Calculated properties

Calculations on Sb4As2S3Se6 (P-1) with rev-vdW-DF2 yield a reflectivity R(λ = 589 nm) of 58.79 %, a refractive index n (λ = 589 nm) of 5.447, an extinction coefficient at 589 nm of 3.363, a refractive index n (λ = 193 nm) of 0.958 and an extinction coefficient at 193 nm of 1.466.
With r²SCAN, we obtain for the point defect Y(La) (next to 4 Ag and 8 Si) in La2AgSi3 (Fmmm) (substitution level 1/8) a density of states within about 0.4 eV of the Fermi energy of 0.369 states/eV per atom.
Calculations on a PdNiCu(110) slab (I4mm) (3.7-Å-thick slab) with r²SCAN yield an average nearest-neighbor distance of 2.418 angstrom, a film thickness (nucleus to nucleus) of 2.012 angstrom and a shortest interatomic distance of 2.381 angstrom.
Calculations on PtNi3 (I4/mmm) with optB88-vdW yield a total magnetic moment per atom of 0.56 μB per atom. When Ni0.75Pt0.25 (alloy) is measured, the saturation moment per atom is 0.44 μB.
With HSEsol, we obtain for an Au3In4Sn2(100) slab (I-4m2) (4.6-Å-thick slab) an E_vac − E_F of 4.21 eV.
With HSE, we obtain for a (110) surface slab of Zr3Ag5 (roughly 7 Å in thickness, outermost Ag sites occupied by Au) a calculated E_gap of 0.00 eV.
Calculations on Rb2NaP (P63/mmc) with HSE yield an effective mass of electrons of 0.17 m_e.
With GGA-PBEsol, we obtain for zircon-type ScVO4 (I41/amd) a volume of 11.6 A^3/atom. In experiments on it, the volume is 11.79 Å³/atom (296 K, diffraction).